formula, symmetry, case, functional, result, measured
(110) full-Heusler MnNi₂Sn surface, -, 6.3 Å thick film, DFT (PBEsol), work function 4.57 eV, -
(010) monoclinic gallium(III) sulfide surface, "Cc, #9", 9.8 Å thick film, PET-OMat-S (machine-learned potential), surface energy 0.41 J/m2, -
(112̄0) HgCd₂S₂Se surface, "P3m1, #156", 4.2 Å thick film, MACE-MPA-0 (machine-learned potential), surface energy 0.18 J/m2, -
MnZn, "Pm3̄m, #221", -, DFT (PBEsol), lattice constant a 2.936 Å, a = 3.07 Å (diffraction)